crystal; symmetry; system; theory; remark; result; measured
LaLuO2S; No. 156; (0001) plane strained biaxially by -1.5%; PBE; without LO-TO splitting; highest phonon wavenumber at q = 0 (without LO–TO splitting) 669 cm⁻¹; -
SrCaPI; No. 25; under an applied pressure of 1.5 GPa; PBE+D3(BJ); -; atomic volume 39.1 A^3/atom; -
Sn2SiGeO8; No. 47; -; PBEsol; -; maximum first-shell Si–neighbour separation r_max 1.920 angstrom; -
AgGaSi; No. 216; -; RPBE; -; "DOS near E_F (about ±0.2 eV) 0.295 states/eV per atom; average band velocity magnitude at E_F 9.110 10⁵ m/s"; -
LaGaSc2O6; No. 146; (10-10) plane strained biaxially by -1.2%; PBE; -; "cell length c 14.06 angstrom; calculated density 5.388 g/cm³; mean nearest-neighbor separation 2.055 angstrom; minimum first-shell distance around Sc 2.047 angstrom; maximum first-shell Sc–neighbour separation r_max 2.196 angstrom; strain component in the direction normal to (10-10) 1.018 %"; -
Mn6Pt5Cu; Pmmm; -; PBEsol; -; "DOS near E_F (about ±0.4 eV) 0.574 states/eV per atom; spin polarization P close to the Fermi level -21.62 %; largest local spin magnetic moment μ_spin 3.814 μB"; -
Sn3S2Te3Se; -; nanosheet; PW91; doubtful; ionization potential 5.52 eV; -
2H-Si; -; -; PBEsol; -; "G_Hill 60.13 GPa; Hill-averaged Young's modulus 148.6 GPa; elastic stiffness c11 184.9 GPa; elastic stiffness c12 54.22 GPa; elastic stiffness c13 38.90 GPa"; "Si (Fd-3m): Young's modulus 179 GPa; Si (diamond cubic, Fd-3m): shear modulus 63.7 GPa (300 K, square root of c44(c11-c12)/2 from single-crystal constants)"
Cu2CdGeSe4; No. 121; -; SevenNet-l3i5+D3(BJ) (machine-learned potential); -; formation energy -0.29 eV/atom; -
rock salt LiCl; -; +1.6% axial strain in the [001] direction; PBEsol; -; atomic volume 16.3 A^3/atom; unstrained LiCl (Fm-3m): volume 17.00 Å³/atom (diffraction)
Nb2PAs; No. 187; -; r²SCAN; -; "DOS near E_F (about ±0.2 eV) 0.392 states/eV per atom; average band velocity magnitude at E_F 3.137 10⁵ m/s"; -
Pt2Pd4GeSi2; No. 38; +1.6% axial strain in the [001] direction; PBE; -; "maximum first-shell Pt–neighbour separation r_max 3.187 angstrom; mean lateral strain ε_lat -0.594 %"; -
Si3Ge5; No. 156; -; PBEsol; -; formation energy 0.02 eV/atom; -
CoPtAl2; No. 123; -; PBE; -; net magnetization 0.19 Bohr magnetons per atom; -
zinc blende GaBi; -; under an applied pressure of 4 GPa; PBE; -; atomic volume 30.7 A^3/atom; -
GaAl3O6; No. 146; -; MACE-MPA-0 (machine-learned potential); -; "G_Hill 128.3 GPa; Hill-averaged Young's modulus 323.7 GPa; elastic stiffness c11 424.2 GPa; elastic stiffness c12 159.2 GPa; elastic stiffness c13 117.7 GPa; elastic stiffness c33 398.7 GPa"; -
InAlP2; No. 115; -; r²SCAN; -; lowest zone-center optical phonon frequency (negative if imaginary) 107.5 cm⁻¹; -
Ca2ScNbO6; No. 123; -; MACE-MPA-0+D3(BJ) (machine-learned potential); without LO-TO splitting; highest phonon wavenumber at q = 0 (without LO–TO splitting) 821 cm⁻¹; -
Nb4Co7Cu; No. 10; +0.5% axial strain in the [001] direction; RPBE; -; calculated energy gap 0.00 eV; -
NbP; No. 194; initial structure: wurtzite; WC; doubtful: it includes the strain energy of another functional's geometry; energy relative to the I41md phase 501.4 meV atom⁻¹; -
Ga6Al2NP7; No. 6; ε_biax = +1.6% in the (100) plane, all other strains zero; MACE-MPA-0+D3(BJ) (machine-learned potential); -; "strain energy 6.240 meV atom⁻¹; average in-plane stress (σ_xx + σ_yy)/2 (tensile > 0) 3.181 GPa"; -
NaLaVO4; No. 107; collinear AFM, moments changing sign from one (110) plane to the next; PBE; -; "calculated density 5.126 g/cm³; mean nearest-neighbor separation 2.054 angstrom"; -
MgZnTe2; No. 160; -; r²SCAN; -; atomic volume 31.1 A^3/atom; -
VRe3; No. 65; -; PBE; -; formation energy 0.01 eV/atom; -